Simulation summary

## barium monotelluride, (110)-oriented slab, about 10 Å thick, with strontium in place of the outermost barium
HSE06@PBE results
computed smallest direct gap: 2.589 eV

## orthorhombic germanium(II) sulfide, 2D form, 1 ML
revPBE results
computed smallest direct gap: 1.957 eV
experimental value: bulk GeS (Pnma): smallest direct gap = 1.6 eV (single crystal, room-temperature absorption)

## Sn2S3Se (Cm), 2D form, 1 ML
HSE06@PBE results
computed smallest direct gap: 1.950 eV

## Na3AlGeSe(010) slab (Ima2), 20.6 Å slab
RPBE+D3 results
computed smallest direct gap: 0.753 eV